DFT results

| crystal | space group | case | theory | remark | result | experimental value |
|---|---|---|---|---|---|---|
| Cu4BiSb3S8 | Pm, #6 | - | PBEsol | - | E_mix (ref. CuBiS2 and CuSbS2, both Pnma) 0.943 meV atom⁻¹ | - |
| MoGeSi | Fdd2, #43 | (010) surface plane, 6.6 Å film | LDA | - | DOS within ~0.2 eV of EF 0.676 states/eV per atom | - |
| Ta | Im-3m, #229 | - | spline MEAM (force field) | - | volume per atom 18.4 Å^3/atom | volume 18.06 Å³/atom (diffraction) |
| HfNb3C4 | R-3m | Y substituting for Hf, 1 in 4 | MACE-MPA-0 (machine-learned potential) | - | substitutional energy 1.68 eV | - |
| Zr2CN | R-3m, #166 | - | PBEsol | - | volume per atom 12.3 Å^3/atom | - |
| HfZrP2Cl2 | Pm, #6 | 2D sheet, 2 layers | PBE+D3(BJ) | doubtful | electron effective mass 5.01 m_0 | - |
| B27 TiSi | - | Ge-for-Si substitution (Ge_Si), 12.5% Ge | PBEsol | - | a-axis lattice constant 6.479 Å; unit-cell edge length b 3.638 Å; unit-cell edge length c 4.982 Å; ⟨dNN⟩ (dopant site, 9-fold coordination) 2.596 Å; relative change in volume per atom 0.926 % | - |
| TiPtNiAl3 | Amm2, #38 | (010) surface plane, 5.8 Å film | PBEsol | - | E_vac − EF 4.49 eV | - |
| HfTiGeSi3 | C2, #5 | (100) surface plane, 8.6 Å film | PBEsol | - | E_surf 1.84 J/m^2 | - |
| B2 KI | - | - | PBE0@PBE | - | calculated minimum direct band gap 5.259 eV | KI (Fm-3m): band gap 6.3 eV (direct) |
| PbO | P4/nmm, #129 | 2D sheet, 2 layers | rVV10 | - | electron affinity (EA) 2.57 eV | - |
| Pt3Se2S4 | - | 2D sheet | MS2 | doubtful | hole effective mass (harmonic mean over directions) 0.784 m_0 | - |